Calculated properties

- Ir3CoLa2B4C2 (space group P-4m2, no. 115): MACE-MPA-0 (machine-learned potential) volume 12.8 Å³ per atom
- Co6PtNi (space group C2/m), +2.4% uniaxial strain along [100]: PBEsol volume 11.2 Å³ per atom
- Mn2Co4AlGe (space group R-3m): PET-OMat-S (machine-learned potential) volume 11.6 Å³ per atom
- Sr2RuMnO6 (strontium ruthenium manganese oxide) (space group P4/mcc, no. 124): r²SCAN volume 11.7 Å³ per atom
- wurtzite-derived Mg2PN3, +1.5% uniaxial strain along [001]: MACE-MPA-0 (machine-learned potential) volume 11.1 Å³ per atom [measured: unstrained Mg2PN3 (Cmc21): volume 10.87 Å³/atom (diffraction)]
- CdAu2GeTe4 (space group Fmm2, no. 42): r²SCAN volume 31.6 Å³ per atom
- K2TiPoO6 (space group Fm-3m): PBEsol volume 12.8 Å³ per atom
- lanthanum chromate(V) (space group I41/a, no. 88): PET-OMat-S (machine-learned potential) volume 13.7 Å³ per atom
- Ga2SSe2 (space group Immm, no. 71): r²SCAN volume 20.8 Å³ per atom
- intermetallic Mn3NbZn8 (space group P3m1, no. 156): r²SCAN volume 14.6 Å³ per atom
- SrZnBiF (strontium zinc bismuth fluoride) (space group P4/nmm, no. 129), +0.5% biaxial strain in the (001) plane: SevenNet-l3i5 (machine-learned potential) volume 24.5 Å³ per atom
- Pb7SnSe4Te4 (space group Pm, no. 6), -1.6% biaxial strain in the (010) plane: r2SCAN+rVV10 volume 30.7 Å³ per atom
- LiNa2F4 (lithium sodium fluoride) (space group Fd-3m, no. 227): PBEsol volume 13.1 Å³ per atom
- intermetallic NbZn2Al (space group P4/mmm, no. 123): HSE06 volume 15.2 Å³ per atom
- Ni7Ge2Si2 (space group P3m1, no. 156), at 6 GPa: PBEsol volume 11.3 Å³ per atom
- TiIrSi (titanium iridium silicide) (space group Pnma, no. 62), at 15 GPa: PBEsol volume 13.5 Å³ per atom